In₂Al₅As₄Bi₃ in R3m, No. 160, +0.8% uniaxial strain along [1-100]; GGA-PBEsol (remark: without LO-TO splitting); ω_max(Γ): 349 cm-1
LiO₈ in Cm, No. 8, at 6 GPa; GGA-PBEsol (remark: without LO-TO splitting); ω_max(Γ): 1526 cm-1
Sr₂SeH₂ in I4/mmm, No. 139; BEEF-vdW (remark: without LO-TO splitting); ω_max(Γ): 934 cm-1
Cs₃Ag₃P₂ in R-3m, No. 166; GGA-PBEsol (remark: without LO-TO splitting); ω_max(Γ): 308 cm-1
CdInAlSe₃Te in P1, No. 1, +1.2% uniaxial strain along [100]; GGA-PBEsol (remark: without LO-TO splitting); ω_max(Γ): 353 cm-1
ordered Ba₀.₅Ca₀.₅Mo₂O₄ in Amm2, No. 38; GGA-PBEsol (remark: without LO-TO splitting); ω_max(Γ): 621 cm-1
HgInPTe in R3m, No. 160, +3% biaxial strain in the (10-10) plane; PET-MAD-S 1.6 (machine-learned potential) (remark: without LO-TO splitting); ω_max(Γ): 285 cm-1
wurtzite cadmium telluride in P6₃mc, No. 186; Stillinger-Weber (force field) (remark: without LO-TO splitting); ω_max(Γ): 170 cm-1 [expt.: CdTe (F-43m): highest zone-centre phonon 141 cm⁻¹ (Raman scattering)]
L21 GdPd₂In, +2% biaxial strain in the (001) plane; HSE (remark: without LO-TO splitting); ω_max(Γ): 141 cm-1
In₂SbSe in P4/mmm, No. 123; DFT-LDA (remark: without LO-TO splitting); ω_max(Γ): 171 cm-1
ordered In₀.₅Ga₀.₅S in R3m, No. 160, +1% uniaxial strain along [0001]; r2SCAN+D3(BJ) (remark: without LO-TO splitting); ω_max(Γ): 340 cm-1
CoPtCu in Imm2, No. 44; r²SCAN (remark: without LO-TO splitting); ω_max(Γ): 228 cm-1
Ta₅VC₃ in P3m1, No. 156; MACE-MPA-0 (machine-learned potential) (remark: without LO-TO splitting); ω_max(Γ): 585 cm-1
NiTe in R-3m, -1% uniaxial strain along [1-100]; r2SCAN+D3(BJ) (remark: without LO-TO splitting); ω_max(Γ): 248 cm-1
ordered Cs₁.₅Rb₀.₅NaP in P3m1, No. 156; GGA-PBEsol (remark: without LO-TO splitting); ω_max(Γ): 177 cm-1
ordered Cd₀.₅Hg₀.₅S₀.₅Te₀.₅ in Pmm2, No. 25, +0.8% biaxial strain in the (001) plane; Stillinger-Weber (force field) (remark: without LO-TO splitting); ω_max(Γ): 365 cm-1